Calculated properties

Within r2SCAN meta-GGA, Ta₄Mo₃Ir in Pmmm, #47 is found to have a volume per atom of 16.5 Å^3/atom.

Ca₄Zr₃O₁₀ in I4/mmm, #139 was studied in r2SCAN meta-GGA, where its volume per atom equals 14.1 Å^3/atom.

CH4 in I-43m (at 0.5 GPa) was studied in vdW-DF, where its volume per atom equals 9.6 Å^3/atom.

Within r2SCAN meta-GGA, Ta₂TiSiC₄ in P3m1, #156 (P3m1 ordered phase, 40% dissimilar pairs) is found to have a volume per atom of 12.9 Å^3/atom.

Nb₂VN₃ in R32, #155 (under uniaxial strain of +1.6% in the [11̄00] direction) was studied in PET-MAD-S 1.6 (machine-learned potential), where its volume per atom equals 10.3 Å^3/atom.

Experimentally, Zr2Si (I4/mcm) has a volume of 19.29 Å³/atom (diffraction). Within DFT (PBEsol), Zr₂Si (dizirconium silicide) in I4/mcm, #140 is found to have a volume per atom of 18.8 Å^3/atom.

PbAg2GeO4 in I222 (at 4 GPa) was studied in SCAN, where its volume per atom equals 14.1 Å^3/atom.

V₂Al₅Fe in Cmmm, #65 was studied in DFT (PBEsol), where its volume per atom equals 14.1 Å^3/atom.

ScAl₂ in P6/mmm, #191 was studied in revTPSS, where its volume per atom equals 18.1 Å^3/atom.

Within DFT (PBEsol), Pb₂Mg₆Se₄Te₃S in Fmm2, #42 (-3% equibiaxial strain in (001)) is found to have a volume per atom of 30.3 Å^3/atom.

Within DFT (PBEsol), BaOsF6 in R-3m is found to have a volume per atom of 14.6 Å^3/atom.

CaFe₄Sb₁₂ skutterudite (FM spin arrangement) was studied in DFT (PBEsol), where its volume per atom equals 21.9 Å^3/atom.

Within r2SCAN meta-GGA, ScBiO₂ in R3̄m, #166 is found to have a volume per atom of 16.0 Å^3/atom.

Na₄UO₅ in I4/m, #87 (under uniaxial strain of +2.25% in the [001] direction) was studied in r2SCAN meta-GGA, where its volume per atom equals 13.1 Å^3/atom.

When unstrained Pd2Si (P-62m) is measured, the volume is 13.94 Å³/atom (diffraction). Within DFT (PBEsol), hexagonal palladium silicide (-1% equibiaxial strain in (101̄0)) is found to have a volume per atom of 13.8 Å^3/atom.

Within HSE06 hybrid DFT, Sc₂Ag₂Cu₂MgIn in P4̄m2, #115 is found to have a volume per atom of 18.0 Å^3/atom.